Calculated properties

| Compound | Space group | Case | measured | Method | Remark | Cell volume per atom [Å³/atom] |
|---|---|---|---|---|---|---|
| Sc5Ni | C2/m | at 4 GPa | - | PBEsol | - | 19.7 |
| CaV2O6 | C2/m | (001) in-plane biaxial strain of -1.2% | - | SevenNet-0 (machine-learned potential) | doubtful: it relaxed to a cell whose proportions differ from the given one's by over 8% | 15.9 |
| H3Se2 | P1 | at 3 GPa | - | r2SCAN+D3(BJ) | - | 14.0 |
| Ti4InAs3 | P6_3/mmc | (11-20) in-plane biaxial strain of +1% | - | PET-OMat-S (machine-learned potential) | - | 18.8 |
| WV3C2N2 | P-6m2 | - | - | PBEsol | - | 9.2 |
| CaScSb2 | I4/mmm | (001) in-plane biaxial strain of +2.4% | - | r2SCAN | - | 29.6 |
| Ag5Sn | R32 | - | - | AM05 | - | 17.6 |
| alpha-PbO2-type SnO2 | - | (100) in-plane biaxial strain of -4.5% | unstrained SnO2 (P42/mnm): volume = 11.91 Å³/atom (diffraction) | PET-OMAD-S+D3(BJ) (machine-learned potential) | - | 11.3 |
| SrSn2 | C2/m | - | - | OFR2 | - | 32.0 |
| C4H5F2NO2 | P2_1/c | - | volume = 9.49 Å³/atom (293 K, diffraction) | HSE06+D3(BJ) | - | 9.4 |
| La8Sb3As2S3 | C2/m | uniaxially strained by +1% along [001] | - | PET-OMat-S (machine-learned potential) | - | 30.4 |
| Cr4Al3 | I4/mmm | (001) in-plane biaxial strain of -0.8% | - | r2SCAN | doubtful | 13.3 |
| In2CoAu3Sn3 | P3m1 | - | - | HSE06 | not the ground state | 23.2 |
| Au3In4 | C2/m | - | - | PBEsol | - | 22.5 |
| Hf4Pt7Ge6 | Im-3m | at 2.5 GPa | - | PBEsol | - | 16.3 |
| Ba7Ga3O2 | Cmmm | - | - | HSE06 | - | 31.8 |